Computed values

## trigonal CrF₆GeIn (No. 143)
HSE06 results
computed energy gap: 3.47 eV

## trigonal Ga₂In₂S₃Te (No. 156)
rVV10 results
V/N: 27.2 Å3/atom

## cubic CoMn₂Sn (No. 216)
SCAN results
near-Fermi-level density of states (DOS, window half-width ≈ 0.2 eV): 0.272 states/eV per atom
mean carrier speed at the Fermi energy: 6.521 10⁵ m/s
spin polarisation of the electronic states near the Fermi level: 25.44 %
highest spin magnetic moment among all atomic sites: 3.819 μB

## NaLaOsH6 (F-43m)
PET-MAD-S 1.6 (machine-learned potential) results
isotropic aggregate VP: 4.218 km s⁻¹
shear sound speed (polycrystalline): 2.418 km s⁻¹
Debye temperature ΘD from the average sound velocity: 362.4 K

## monoclinic Br₂Ga (No. 12)
r2SCAN+D3(BJ) results
formation energy: -1.04 eV/atom

## In2Br4ICl (Cm), on the lattice of Sc2Br4ICl
HSE06+D3 results
computed Eg (direct): 3.500 eV

## orthorhombic AsGa₃P₂ (No. 36)
HSE06 results
remark: doubtful: it includes the strain energy of another functional's geometry
formation energy: -0.49 eV/atom

## tetragonal FKRb₂Te (No. 123)
r²SCAN results
electron effective mass: 0.29 m_0

## orthorhombic Pd₂V (No. 71), -1.6% uniaxial deformation along [001]
mBEEF results
near-Fermi-level density of states (DOS, window half-width ≈ 0.2 eV): 0.801 states/eV per atom
mean carrier speed at the Fermi energy: 4.145 10⁵ m/s
strain energy Es: 2.227 meV per atom
longitudinal stress in uniaxial tension (+) or compression (−): -2.722 GPa

## monoclinic Ag₂O₆PV (No. 12), biaxial ε∥ = -1%, (010) plane
PBEsol results
V/N: 12.0 Å3/atom
experiment: unstrained Ag2O6PV (C2/m): volume = 12.33 Å³/atom (diffraction)

## orthorhombic Al₃Bi₂Ga₂P₃ (No. 44)
DD-r2SCANH results
computed energy gap: 0.94 eV

## Rb3K2AgBiSb (R3m)
PBEsol results
V/N: 39.1 Å3/atom

## cubic Laves phase Cr₂Ta, biaxial ε∥ = +2.25%, (111) plane
PBEsol results
lowest q = 0 optical phonon frequency ν_opt (minus sign if imaginary): 144.9 1/cm

## CrCo5 (P4/mmm)
r²SCAN results
magnetic moment: 1.43 Bohr magnetons per atom

## trigonal Ba₂CaSe₃ (No. 164)
HSE06 results
remark: doubtful: it includes the strain energy of another functional's geometry
formation energy: -2.24 eV/atom

## tetragonal CdCsNaTe₂ (No. 119)
PET-OMAD-S (machine-learned potential) results
V/N: 34.9 Å3/atom